formula  space group  case  functional  remark  E_f [eV/atom]  observed
ScBN2  P-6m2  -  PET-OMat-S (machine-learned potential)  doubtful: it includes the strain energy of another functional's geometry  0.09  -
MnTi2ZrO6  R3  -  r2SCAN meta-GGA  doubtful: it includes the strain energy of another functional's geometry  -3.02  -
ordered RuGe0.25Si0.75  R3  -  DFT (PBEsol)  doubtful: it includes the strain energy of another functional's geometry  -0.59  -
TiCrN2  Imma  -  DFT (PBEsol)  -  -1.26  -
LaCrO3  Pm-3m  -  DFT (PBE)  not the ground state; doubtful: it includes the strain energy of another functional's geometry  -2.70  LaCrO3 (Pnma): formation enthalpy = -1536 kJ/mol (298.15 K, from solid-state cell emf measured at 875-1175 K)
In2GeSiO7  C2/m  C2/m order with 0% unlike pairs  MACE-MPA-0 (machine-learned potential)  -  -2.10  -
CaYGaO4  I4mm  -  DFT (PBEsol)  -  -2.84  -
CsBa2Br5  I4/mcm  -  DFT (PBE)  -  -2.22  -
ordered W0.5Mo0.5S2  P-3m1  -  r2SCAN meta-GGA  doubtful: it includes the strain energy of another functional's geometry  -0.97  -
Y3In2GaN6  P4mm  -  revPBE  doubtful: it includes the strain energy of another functional's geometry  -0.57  -
ZrNiSi2  Pmc21  -  DFT (PBEsol)  -  -0.52  -
NiPtGeSi  Pmn21  -  revPBE  -  -0.43  -
Al2O2Te  I4/mmm  -  revTPSS  doubtful: it includes the strain energy of another functional's geometry  -1.75  -
MgCdSn2O6  R3  -  AM05  doubtful: it includes the strain energy of another functional's geometry  -1.73  -
Ca2AuInO4  P4/mmm  -  DFT-LDA  doubtful: it includes the strain energy of another functional's geometry  -1.96  -
GeBi4Te7  P-3m1  -  DFT-LDA  doubtful: it includes the strain energy of another functional's geometry  -0.17  formation enthalpy = -191 kJ/mol (quantitative DTA)
VSiCSn  Pmm2  -  PET-OMat-S (machine-learned potential)  not the ground state  0.61  -
ordered Si2.5Ge0.5P4  Cc  -  PET-MAD-S 1.6 (machine-learned potential)  -  0.00  -
InGaPAs  Pmm2  -  LAK  doubtful: it includes the strain energy of another functional's geometry  -0.45  -
CaCu5-type ThIr5  -  -  r2SCAN meta-GGA  -  -0.46  -
LiSbS2  P3m1  -  DFT (PBEsol)  -  -0.60  -
Ba2FeNbO6  P4/mmm  -  DFT (PBE)  -  -2.53  -
GaSb3SeTe5  Pm  -  PBE+D3(BJ)  -  -0.17  -
LuNbO4  I41/amd  -  MACE-MPA-0 (machine-learned potential)  -  -3.20  -
InVC2  R3m  -  PET-MAD-S 1.6 (machine-learned potential)  -  0.54  -
AuBiCl4  Cmmm  -  vdW-DF-cx  doubtful: it includes the strain energy of another functional's geometry  -0.68  -
Zr2TaN3  P-3m1  -  DFT (PBE)  -  -1.48  -
Mn5Ni3O12  Im-3  -  PBE+U  -  -1.57  -
FePd2Pt  Pmmm  -  PET-OMat-S (machine-learned potential)  -  -0.10  -
CoSi2  P6/mmm  -  DFT (PBEsol)  -  0.24  CoSi2 (Fm-3m): formation enthalpy = -102.9 kJ/mol
Ba2SnSi2O8  P4bm  -  DFT-LDA  -  -2.98  -
Lu2Co2Al  Fdd2  -  DFT (PBE)  -  -0.40  -